First-principles data

## tetragonal PbTiO3 [P4mm]
HSE results
volume: 13.6 Å³ per atom
experiment: volume 12.66 Å³/atom (90 K, diffraction)

## Mg2ZnF6 [P42/mnm]
r²SCAN results
volume: 11.1 Å³ per atom

## β-Nb2C
GGA-PBE results
volume: 14.1 Å³ per atom

## La2Ni3Rh [R-3m]
GGA-PBE results
volume: 17.2 Å³ per atom